First-principles data

r²SCAN gives In2HgS4 [I-42m] a magnetic moment per atom of 0.0 μB per atom. a learned potential, on a structure that the potential relaxed and DFT didn't predicts that GeB4O7 [P1] has a volume after relaxation with a machine-learning interatomic potential instead of DFT of 8.32 Å³ per atom, a MLFF formation energy E_form of the MLFF-optimised structure without DFT re-optimisation of -2.459 eV atom⁻¹ and a ML-potential decomposition energy (negative if stable, structure relaxed by the potential and not by DFT) of 31 meV atom⁻¹. r2SCAN+U predicts that CuFe2As2O10H2 [P-1] has a crystallographic density D_x of 4.34 g/cc and a decomposition energy (negative if stable) of -22 meV atom⁻¹. r2SCAN+rVV10 predicts that Ta3Sb2O10F [P1] has a magnetic moment per atom of 0.0 μB per atom. r²SCAN gives CuTlO2 [R-3m] a mean atomic volume of 15 Å³ per atom. Experiment gives Cd3PCl3 (P-3m1) a volume of 25.71 Å³/atom (diffraction). GGA-PBE gives Cd3PCl3 [P-3m1] a mean atomic volume of 27 Å³ per atom. HSE predicts that B2P3 [Cmc2_1] has a theoretical bandgap energy of 1.1 eV. r2SCAN+rVV10 predicts that VFeCuO5 [C2/c] has a largest altermagnetic band splitting of 0.44 eV, a mean altermagnetic band splitting of 0.075 eV and an energy of the lowest non-altermagnetic order relative to the lowest altermagnetic order of 27.9 meV per magnetic atom. HSE06 under pressure (with r2SCAN+rVV10's cells and pressures) predicts that K2PdP2 [Cmcm] has a derivative of the HSE06 energy gap with respect to ln V of 1.34 eV and a derivative of the minimum direct HSE06 bandgap with respect to ln V of 1.65 eV. GGA-PBE predicts that Ti3B5C [P-62m] has a mean atomic volume of 8 Å³ per atom. r²SCAN gives U2ON [R-3m] a mean atomic volume of 15 Å³ per atom. GGA-PBEsol predicts that MgSc2Ge2 [P4/mbm] has a crystallographic density D_x of 4.57 g/cc and a total DOS at the Fermi energy of 0.34 per eV per atom. G0W0@r2SCAN (with r2SCAN's spin-orbit coupling added) gives PdK2Te2 [Immm] a theoretical minimum direct band gap (G0W0+SOC) of 2.11 eV and a theoretical difference between the direct and fundamental band gaps (G0W0+SOC) of 0.79 eV. G0W0 with the Bethe-Salpeter equation (from r2SCAN) gives CaOHBr [P6_3mc] a theoretical binding energy of the exciton associated with the optical gap of 0.50 eV. r²SCAN predicts that LiBa2NpO6 [Fm-3m] has a mean atomic volume of 15 Å³ per atom. r²SCAN predicts that CsLuMnTe3 [Cmcm] has a mean atomic volume of 36 Å³ per atom.